Calculated properties

Compound & Symmetry & System & Functional & Remark & Result & measured \\
\hline
Ge2 Pt6 Si1 & P-6 & -2.4% isotropic strain within the (11-20) plane & MACE-MPA-0 (machine-learned potential) & - & energy relative to the unstrained cell 4.159 meV/atom; mean in-plane stress, positive in tension -1.696 GPa & - \\
α-Sn & Fd-3m & - & optB88-vdW & without LO-TO splitting & top optical phonon 175 cm-1 & Sn (diamond cubic (alpha-Sn), Fd-3m): highest zone-centre phonon = 198 cm⁻¹ (film, 300 K, Raman spectroscopy) \\
Cs2Ga2Br3F3 & R3m & - & WC & doubtful & hole mass (harmonic mean over directions) 0.809 m_e & - \\
Re1 Ru2 Si1 & Fm-3m & - & PBEsol & - & volume 13.5 Å³/atom & - \\
C3 Si2 Ti1 & P3m1 & - & GW (G0W0 from PBE) & - & calculated band gap 1.90 eV & - \\
Al1 C4 Si1 V6 & P-6m2 & - & PET-OMat-S (machine-learned potential) & - & bulk modulus 199 GPa & - \\
D022 VNi3 & - & - & MEAM (force field) & - & volume 12.0 Å³/atom & volume = 11.31 Å³/atom (diffraction) \\
Fe2 K1 O4 Rb2 & Cmcm & - & PBE+U & - & energy of formation -1.57 eV/atom & - \\
La1 Na1 O6 Zr2 & Imm2 & - & PET-MAD-S 1.6 (machine-learned potential) & - & volume 13.5 Å³/atom & - \\
Al3 Cu1 Pt1 & P3m1 & - & PBE & - & volume 15.8 Å³/atom & - \\
Ag1 Cu1 Ni4 Sn2 & R-3m & - & PET-OMat-S (machine-learned potential) & - & shear modulus (Hill average) 23.83 GPa; Young's modulus (Hill average) 67.65 GPa; elastic constant C11 224.5 GPa; elastic constant C12 114.1 GPa; elastic constant C13 88.96 GPa; elastic constant C33 230.2 GPa & - \\
MnPtNi2 & Cmmm & - & PBEsol & not the ground state & energy of formation -0.10 eV/atom & - \\
In1 N2 Sc1 & P3m1 & - & PET-OMAD-S+D3(BJ) (machine-learned potential) & - & elastic constant C44 43.87 GPa; Poisson's ratio (Hill average) 0.362; longitudinal speed of sound in a polycrystal 6.121 km/s; transverse speed of sound in a polycrystal 2.846 km/s; elastic Debye temperature 391.7 K & - \\
Ag1 Mo1 & Cmmm & shear strain of +2.25% between the [010] and [100] directions & PBEsol & without LO-TO splitting & top optical phonon 211 cm-1 & - \\
Ca1 H4 O4 Zn1 & - & two-dimensional crystal, strained -1% along both in-plane axes & WC & - & ionization energy 4.35 eV & - \\
Ca1 Fe1 O6 Pb1 Sr1 & F-43m & - & PBE & doubtful & density of states within about 0.2 eV of the Fermi level 0.195 states/eV per atom; spin polarisation near the Fermi level -53.69 % & - \\
Ru1 Si1 & Fm-3m & - & PBE & - & energy of formation 0.02 eV/atom & Ru1 Si1 (phase not stated): formation enthalpy = -67 kJ/mol (298 K) \\
Ge1 Li8 O6 & P63cm & uniaxial [1-100] strain of +4.5% & PET-OMAD-S (machine-learned potential) & - & volume 9.5 Å³/atom & unstrained Ge1 Li8 O6 (P63cm): volume = 9.37 Å³/atom (diffraction) \\
Al5 In1 Y2 & I4/mmm & - & PBE & - & bulk modulus 71 GPa & - \\
Ag1 Cl2 Li1 & R-3m & - & PET-MAD-S 1.6 (machine-learned potential) & without LO-TO splitting & top optical phonon 276 cm-1 & - \\
C2 Si1 Zr1 & P3m1 & -1.6% isotropic strain within the (0001) plane & PBEsol & doubtful & mean electronic relative permittivity 16.24; long-wavelength refractive index (mean over directions) 4.029 & - \\
macedonite (PbTiO3) & - & - & rev-vdW-DF2 & - & lowest optical phonon at the zone centre (negative if imaginary) 89.19 cm⁻¹ & - \\
Ag1 Cu1 N1 & Cmce & - & PET-OMAD-S (machine-learned potential) & doubtful: it relaxed to a cell whose proportions differ from the given one's by over 8% & elastic Debye temperature 245.9 K & - \\
Co8 Nb3 Ta1 & R3m & - & PBEsol & - & lattice constant a 4.699 Å; lattice constant c 23.01 Å; density 10.54 g/cm³; mean distance to the nearest neighbour 2.472 Å; shortest distance from Nb to its first shell of neighbours 2.731 Å; longest distance from Nb to its first shell of neighbours 2.899 Å & - \\
dhcp La & P63/mmc & - & revTPSS & - & density of states within about 0.2 eV of the Fermi level 1.555 states/eV per atom & - \\
Mg2AuAg & Fm-3m & -1.5% biaxial strain in the (111) plane & PBE & doubtful & energy relative to the unstrained cell 4.038 meV/atom & - \\
Al1 Ga1 P1 Sb1 & R3m & - & PET-OMat-S+D3(BJ) (machine-learned potential) & - & volume 24.2 Å³/atom & - \\
ScNbO4 & Cmmm & +0.75% uniaxial strain along [100] & MACE-MPA-0 (machine-learned potential) & - & volume 12.4 Å³/atom & - \\
Ag1 Mo2 Pt1 & Pmm2 & uniaxial [010] strain of -2.4% & PET-OMat-S (machine-learned potential) & - & volume 15.7 Å³/atom & - \\
Fe2 S3 & R-3c & uniaxial [0001] strain of -1.5% & PET-MAD-S 1.6 (machine-learned potential) & - & energy relative to the unstrained cell 0.991 meV/atom; uniaxial stress, positive in tension -1.543 GPa & - \\
Ga5AlN6 & Cm & - & PBE & - & volume 11.6 Å³/atom & - \\
Cr2CN & R-3m & spins ferromagnetic & PBEsol & - & density of states within about 0.4 eV of the Fermi level 0.844 states/eV per atom; spin polarisation near the Fermi level 41.22 %; largest spin moment on one atom 1.444 μB & - \\